Simulation summary

MgIn2TiS6 in No. 146 by PET-OMat-S (machine-learned potential) (remark: without LO-TO splitting) → highest-frequency Γ mode without LO–TO splitting 334 cm-1
rhombohedral perovskite KNbO3, (0001) in-plane biaxial strain of -0.8% by GW (G0W0 from PBE) → theoretical energy band gap 3.77 eV
ordered MoS0.5Se1.5, sheet, biaxial in-plane strain ε = -1.6% by HSE06@PBE → theoretical minimum direct energy gap 2.067 eV
LaOI in P4/nmm by PBE+D3(BJ) → atomic volume 25.7 Å^3/atom; vs lab value: volume = 26.12 Å³/atom (diffraction)
Pb2HfSnO6 in P4/mmm by HSE06@PBE → theoretical minimum direct energy gap 3.624 eV
zinc blende CuCl, initial structure: zinc blende by PBE0 → theoretical energy band gap 2.46 eV; vs lab value: band gap = 3.5 eV (direct)
GeSi11 in No. 25 by PET-OMAD-S (machine-learned potential) → compression modulus 86 GPa
La2CrNiO6 in No. 225 by DFT-r2SCAN → formation enthalpy -2.82 eV atom⁻¹
Hg2SnS3 in P-3m1 by DFT-PBEsol (remark: without LO-TO splitting) → highest-frequency Γ mode without LO–TO splitting 207 cm-1
MgSnN2 in No. 156 by PET-OMat-S (machine-learned potential) (remark: without LO-TO splitting) → highest-frequency Γ mode without LO–TO splitting 629 cm-1
Ta2IrCo5 in Amm2, -1.2% biaxial strain in the (010) plane by MACE-MPA-0 (machine-learned potential) → atomic volume 12.6 Å^3/atom
AlNbO4 in P-4m2, at 10 GPa by DFT-PBEsol → a-axis lattice constant 3.341 Å, cell length c 5.003 Å, theoretical density 5.468 g/cm3, average distance from each atom to its closest neighbor 1.888 Å, minimum first-shell distance around Nb 1.892 Å, maximum distance from Nb to its first-shell neighbors 1.892 Å
GeSiO4 in Cmmm, +1.2% uniaxial strain along [001] by DFT-PBEsol → maximum distance from Ge to its first-shell neighbors 1.917 Å, average transverse strain -0.381 %
NbW2MoSe8 in No. 44, (010) in-plane biaxial strain of +2.25% by PBE+D3(BJ) → maximum distance from Se to its first-shell neighbors 2.589 Å, perpendicular strain ε_⊥ along the (010) normal -0.872 %
CdAl2O4 in Fd-3m, on the lattice of ZnAl2O4 by CHGNet 0.3.0 (machine-learned potential) → compression modulus 268 GPa
TiMnO3-II by DFT-PBEsol (remark: not the ground state) → maximum site-projected spin moment 3.915 Bohr magnetons; vs lab value: ordered moment = 3.9 μB (for Mn, at 2 K, by neutron diffraction)